Simulation summary

When smirnite (Bi2TeO5) is calculated with r2SCAN+D3(BJ), the E_f is -1.30 eV/atom. We ran DFT-LDA on intermetallic FeCo3Pd3 (Imm2, #44) and found that its net magnetization is 1.28 Bohr magnetons per atom. We ran DFT-LDA on CsO3Cl (11-20) (R3m, #160) (9.5 Å thick layer) (remark: doubtful: it includes the strain energy of another functional's geometry) and found that its γ_surf is 0.23 J/m². When a neutral Ir vacancy (next to 2 Mg and 10 Zn) in Mg2Ir3Zn6 (C2/m) (33-atom cell) is calculated with r2SCAN+SOC, the average DOS within approximately ±0.4 eV of the Fermi level is 0.379 states/eV per atom. We ran vdW-DF3-opt2 on a (010)-oriented surface of scandium gallium nitride Sc5GaN6 (C2/m, #12) (14.1 Å thick layer) and found that its ionisation energy is 3.79 eV. We ran PBEsol+D3(BJ) on the (001) surface of Se (Cmcm) (11.3 Å film) (remark: doubtful: it includes the strain energy of another functional's geometry) and found that its γ_surf is 0.55 J/m². As measured, Se (P3121) has a mean surface energy of 0.291 J/m² (sessile drop). When a (100)-oriented surface of rubidium palladium hydride Rb2PdH4 (I4/mmm, #139) (6.0 Å thick layer) is calculated with SOGGA, the ionisation energy is 4.37 eV. We ran DFT (PBEsol) on a neutral In vacancy in Zr3Co2In3 (P31m) (24-atom cell) and found that its average DOS within approximately ±0.4 eV of the Fermi level is 0.673 states/eV per atom. We ran hybrid DFT (HSE06) on Pb2SSe (I41/amd) and found that its E_f is -0.58 eV/atom. When a neutral sulfur-on-selenium antisite defect (SSe) (site 2 of 5) in TiPt3S3Se5 (Cm, #8) (relative to the pure elements, supercell of 24 atoms) is calculated with r2SCAN+D3(BJ), the defect formation energy is -0.17 eV. When silver on the iridium site (AgIr) (next to 2 Fe, 8 Ir and 2 Pt) in intermetallic FeIr6Pt (P4/mmm, #123) (1 out of 24) is calculated with hybrid DFT (HSE06), the average DOS within approximately ±0.4 eV of the Fermi level is 0.684 states/eV per atom, the spin polarization near E_F is 5.27 %, the total magnetic moment per cell is 14.52 μB and the largest local magnetic moment (spin contribution) is 3.680 μB. We ran HSE06+D3(BJ) on titanium diselenide (R-3m, #166) and found that its calculated band gap E_g is 0.00 eV. Measurements on TiSe2 (1T, normal state (1x1x1), P-3m1) find a band gap of 0.07 eV (300 K, earlier equilibrium experiments). We ran hybrid DFT (HSE06) on silver on the zinc site (AgZn) in ilmenite-type zinc metasilicate (1 out of 8) and found that its calculated max. energy gap near E_F is 3.255 eV, its calculated energy separation between the highest filled and lowest empty states is 1.433 eV, its total magnetic moment per cell is 1 μB and its largest local magnetic moment (spin contribution) is 0.545 μB. We ran hybrid DFT (HSE06) on the (10-10) surface of Ti2Si (P-62m) (11.8 Å film) and found that its average DOS within approximately ±0.2 eV of the Fermi level is 0.503 states/eV per atom. We ran DFT (r2SCAN) on intermetallic Ni4Cu3 (100) (I4/mmm, #139) (4.9 Å thick layer) and found that its calculated band gap E_g is 0.00 eV. We ran DFT (PBEsol) on intermetallic TaNb2W3 (110) (P4/mmm, #123) (4.5 Å thick layer) and found that its calculated band gap E_g is 0.00 eV.